According to DFT-r2SCAN, the (01-12) face of Cu2SnBr6 [No. 148] has a surface energy of 0.1 J/m2. At the r2SCAN+U level, CuCd2(PO4)2 [No. 2] shows a V/N of 13 Å³/atom. When it is measured, the volume is 12.51 Å³/atom (295 K, diffraction). At the DFT-HSE06 level, rock-salt CaS [No. 225] shows a computed min. direct gap of 4.32 eV, a D_calc of 2.59 g/cm3 and an E_compound − E_competing phases of -379 meV/atom. As measured, it has a smallest direct gap of 5.34 eV (NaCl type, single crystal, 2 K, direct gap at X point) and a density of 2.589 g/cm³ (oldhamite, calculated from X-ray cell). At the r2SCAN+rVV10 level, AgCu2AsTe4 [I-4] shows a V/N of 28 Å³/atom. At the r2SCAN+rVV10 level, MgInGaS4 [No. 82] shows an incompressibility of 41 GPa. At the DFT-r2SCAN level, Y5Ga3 [No. 193] shows a max. atomic moment of 0.08 Bohr magnetons, a spontaneous magnetization of 0.05 T and an abs(P(EF)) of 0.00 %. According to optB86b-vdW, TlHClF [Ima2] has a magnetization M of 0.0 μB per atom. According to DFT-r2SCAN, Mn5CrO8 [No. 12] has a shear elastic modulus of 52 GPa and a Young's modulus of 140 GPa. At the DFT-r2SCAN level, Sc5Pt2Bi [No. 140] shows a D_calc of 7.90 g/cm3, an E_compound − E_competing phases of 38 meV/atom, an E_coh of 5.18 eV/atom and a N(EF) of 0.92 per eV per atom. According to DFT-r2SCAN, LaMn2P2 [I4/mmm] has a V/N of 19 Å³/atom. According to r2SCAN, with HSE06's ε∞, FeZrSbO6 [No. 149] has a maximum phonon frequency ω_max at Γ (with NAC) of 760 cm⁻¹ and a refractive index for light polarised along the slowest principal axis of 2.15. At the DFT-HSE06 level, Ge7Si25 [No. 1] shows a computed Eg of 1.1 eV. According to Meep, on r2SCAN, Bi3Te2Se2 [R-3m] has a wire-grid polarization extinction ratio (PER) at 193 nm of 1.5 dB and a transmittance of the wire-grid polarizer at 193 nm of 14 %. According to DFT-HSE06, WMo2O6 [No. 14] has a ΔEf of -1.9 eV/atom. According to r2SCAN+rVV10, with independent particles, Gd5Ni2Sb [No. 140] has a film extinction coefficient at 248 nm of 2.06 and a film n at 248 nm of 1.75. According to r2SCAN+U, Mg2Mn3O8 [No. 166] has a shear elastic modulus of 73 GPa and a Young's modulus of 190 GPa. According to r2SCAN+rVV10, K6ZnBi5 [No. 59] has a ΔEf of -0.5 eV/atom. According to DFT-r2SCAN, LiMgP [No. 215] has a degree of cancellation of the positive thermal expansivity contribution by negative-γ phonon modes at room temperature (r2SCAN meta-GGA) of 0.00 % and an orientationally averaged coefficient of linear thermal expansion αL at room temperature from fully quasiharmonic r²SCAN calculations of 18.2 ppm/K. According to r2SCAN, quasi-harmonic to first order, α-La3Al11 has an αV/3 at room temperature (r2SCAN) of 13.8 ppm/K, a mean αL (r²SCAN, 300–1000 K) of 14.7 ppm/K, a mode-averaged Grüneisen parameter at room temperature calculated with the r²SCAN functional of 1.63 and a (∂P/∂T)_V at room temperature (r2SCAN) of 2.96 MPa/K. According to DFT-r2SCAN, Zn3In2Te6 [R3] has a shear elastic modulus of 19 GPa and a Young's modulus of 48 GPa. According to DFT-r2SCAN, the (10-11) face of Ca3Nb2O8 [No. 166] has a surface energy of 0.6 J/m2. According to r2SCAN+rVV10, PrNi2Sn2 [No. 139] has a D_calc of 8.17 g/cm3, an E_compound − E_competing phases of 49 meV/atom and a N(EF) of 0.67 per eV per atom. According to DFT-r2SCAN, the (010) face of Sc2SnO [No. 62] has a surface energy of 1.0 J/m2. According to HSEsol, Sr3Ga2O6 [I4/mmm] has a V/N of 13 Å³/atom.